Q: What does r2SCAN meta-GGA give for AlCrVO7 (P-1) (no spin)?
A: The average volume per atom is 13 Å³/atom.

Task: estimate the r2SCAN meta-GGA result for CoFe2S4 (Pban).
Answer: average volume per atom 21 Å³/atom

Experiment gives CoS (P63/mmc) a volume of 12.66 Å³/atom (diffraction).
Task: estimate the r²SCAN+rVV10 result for CoS (F-43m).
Answer: average volume per atom 19 Å³/atom

Task: estimate the r²SCAN+U result for Ag2AlCrO4 (R-3m).
Answer: average volume per atom 11 Å³/atom

As measured, RbNiCl3 (P63/mmc) has a volume of 24.74 Å³/atom (diffraction).
Q: What does DFT (PBE) give for hexagonal perovskite RbNiCl3?
A: The average volume per atom is 26 Å³/atom.

Task: estimate the r²SCAN+rVV10 result for Rb2CdGeSe4 (I-42m).
Answer: average volume per atom 29 Å³/atom

Task: estimate the r²SCAN+U+rVV10 result for NiCoCl4 (Imma).
Answer: average volume per atom 20 Å³/atom

Q: What does DFT (PBE) give for Ba3Sc4O9 (R-3m)?
A: The average volume per atom is 15 Å³/atom.

Q: What does rev-vdW-DF2 give for BaTeBr6 (R-3)?
A: The average volume per atom is 32 Å³/atom.

Q: What does r2SCAN meta-GGA give for Nb4Co8Ga3Si (Pm-3m)?
A: The average volume per atom is 13 Å³/atom.

Task: estimate the r²SCAN+U result for Bi2NiFeO6 (P4mm).
Answer: average volume per atom 13 Å³/atom

Q: What does r²SCAN+rVV10 give for CsPS3 (C2221)?
A: The average volume per atom is 28 Å³/atom.

Task: estimate the DFT (PBE) result for Li3Bi (R3m).
Answer: average volume per atom 21 Å³/atom

Q: What does DFT (PBE) give for NaLiCl2 (Fd-3m)?
A: The average volume per atom is 20 Å³/atom.

Task: estimate the r2SCAN meta-GGA result for Ni3Se2S (Cm).
Answer: average volume per atom 15 Å³/atom

Task: estimate the r²SCAN+rVV10 result for LiGaTe2 (P-42c).
Answer: average volume per atom 29 Å³/atom

Task: estimate the r2SCAN meta-GGA result for BaLa4PtSi4 (Cmcm).
Answer: average volume per atom 27 Å³/atom

Q: What does r2SCAN meta-GGA give for MnSbO3(OH) (P21)?
A: The average volume per atom is 10 Å³/atom.

Task: estimate the r2SCAN meta-GGA result for YZnSi (P63/mmc).
Answer: average volume per atom 20 Å³/atom

Q: What does DFT (PBE) give for WFeB (P-62m)?
A: The average volume per atom is 10 Å³/atom.

Task: estimate the r2SCAN meta-GGA result for CrVO(PO4) (C2/c).
Answer: average volume per atom 11 Å³/atom

Q: What does DFT (PBE) give for MgZnS2 (I-42d)?
A: The average volume per atom is 22 Å³/atom.

In the lab, KClO4 (F-43m) shows a volume of 17.37 Å³/atom (diffraction).
Q: What does HSE06 hybrid DFT give for KClO4 (F-43m)?
A: The average volume per atom is 18 Å³/atom.

Task: estimate the r2SCAN meta-GGA result for Ti3Re (Fm-3m).
Answer: average volume per atom 16 Å³/atom

Task: estimate the r²SCAN+rVV10 result for Sr2PbI6 (R-3m).
Answer: average volume per atom 44 Å³/atom

Task: estimate the DFT (PBE) result for LaRh3CdS2 (R-3m).
Answer: average volume per atom 20 Å³/atom

Q: What does r²SCAN+rVV10 give for Ge4AsTe5 (C2/m)?
A: The average volume per atom is 27 Å³/atom.

Q: What does r2SCAN meta-GGA give for K2TaNbSe6 (Cm)?
A: The average volume per atom is 28 Å³/atom.

Task: estimate the r2SCAN meta-GGA result for LiRhS2 (P-3m1).
Answer: average volume per atom 16 Å³/atom

Task: estimate the r²SCAN+U result for Cs2CrSnCl6 (I4/mmm).
Answer: average volume per atom 30 Å³/atom

Q: What does DFT (PBE) give for L21 Co2CrAl?
A: The average volume per atom is 12 Å³/atom.

Task: estimate the r2SCAN meta-GGA result for Mg2Be2TiN4 (R-3m).
Answer: average volume per atom 9 Å³/atom